Simulation summary

MACE-MPA-0 (machine-learned potential) gives Pb2TiSnO6 (space group I4/m) an enthalpy of formation of -1.99 eV atom⁻¹.
DFT-PBE gives a freestanding sheet of BrNSn2 (uniaxially strained in-plane by +1.6%, normal to a shortest lattice vector) (remark: doubtful) an electron effective mass m* of 0.29 mₑ.
DFT (LDA) predicts that Au3BiCu3Sn5 (space group P3m1) has a DOS near EF (about ±0.4 eV) of 0.366 states/eV per atom.
DFT-PBEsol gives N2TaW (space group P3m1) (at the lattice parameters of MoWN2) a DOS near EF (about ±0.4 eV) of 0.359 states/eV per atom.
GLLB-SC gives Cd2MgS3 (space group P3m1) an electron effective mass m* of 0.22 mₑ.
hybrid DFT (HSE06) predicts that a freestanding sheet of InSb3Se2Te4 (at the lattice parameters of BiSb3Se2Te4) (remark: doubtful) has an E_vac − E_CBM of 4.38 eV.
LAK gives In2Ga3Al3N8 (space group Pm) (Pm order with 53% unlike pairs) (remark: doubtful: it includes the strain energy of another functional's geometry) a ΔE relative to the Pm ordered structure (60% unlike pairs) of -0.187 meV/atom.
DFT (LDA) gives zinc-blende CSn (space group F-43m) (remark: without LO-TO splitting) a maximum zone-center phonon frequency (no LO-TO splitting) of 566 cm-1.
DFT (r2SCAN) gives Au2Hf (space group I4/mmm) (at p = 2 GPa) a DOS near EF (about ±0.2 eV) of 0.465 states/eV per atom and a ⟨vF⟩ of 3.332 10⁵ m/s.
PET-MAD-S 1.6 (machine-learned potential) predicts that Ge2SeTe (space group R-3m) has a mean atomic volume of 24.5 Å³/atom.
DFT-PBE predicts that NSiTi (space group I-4m2) has a computed bandgap of 0.00 eV.
HSE03 gives TiWO5 (space group I4mm) (on the lattice of HfWO5) a computed bandgap of 1.55 eV.
DFT-PBE gives Ca2TiSnO6 (space group P4/mmm) an a-axis length of 3.983 angstrom, a lattice parameter c of 7.928 angstrom, a ρ_calc of 4.525 g cm⁻³ and an average nearest-neighbor distance of 2.114 angstrom.
DFT (LDA) gives N3Ti2Zr (space group P-3m1) (at the lattice parameters of Hf2ZrN3) a DOS near EF (about ±0.4 eV) of 0.447 states/eV per atom.
PET-OMat-S (machine-learned potential) gives C4Si2TaTi5 (space group P-3m1) (shear strain of +2.25% between the [1-100] and [11-20] directions) a strain energy of 2.288 meV/atom and a shear stress τ of 2.646 GPa.
PBE+U gives Co3Ga16Gd4 (space group P4/mmm) a mean atomic volume of 17.9 Å³/atom.
hybrid DFT (HSE06) gives Mg2STe (space group P3m1) a computed min. direct gap of 2.376 eV.
DFT-PBEsol gives beta-NaFeO2-type MgN2Si a computed min. direct gap of 4.413 eV. When MgN2Si (Pna21) is measured, the smallest direct gap is 6.35 eV (film, optical transmittance).
PET-MAD-S 1.6 (machine-learned potential) gives half-Heusler AuLiSb (under uniaxial strain of +3% in the [110] direction) a mean atomic volume of 21.6 Å³/atom.
GLLB-SC gives Cd3SeTe2 (space group P3m1) (-3.6% uniaxial strain along [0001]) a computed bandgap of 1.15 eV.
r2SCAN+rVV10 predicts that Al3B5N6P2 (space group P3m1) has an a-axis length of 2.950 angstrom, a lattice parameter c of 27.89 angstrom, a ρ_calc of 2.220 g cm⁻³ and an average nearest-neighbor distance of 1.706 angstrom.
DFT-PBEsol predicts that O5TaV (space group Pmn21) has an enthalpy of formation of -2.60 eV atom⁻¹.
DFT-PBE gives GaInSeTe (space group P2/m) (uniaxially strained by +1.6% along [001], zero transverse strain) a DOS near EF (about ±0.4 eV) of 0.391 states/eV per atom, a strain energy of 0.926 meV/atom and a stress along the uniaxial loading direction (positive for tension) of 0.765 GPa.
DFT-PBEsol gives CoNi3Si8 (space group Cmmm) (uniaxially strained by +1.6% along [010], zero transverse strain) a computed bandgap of 0.00 eV.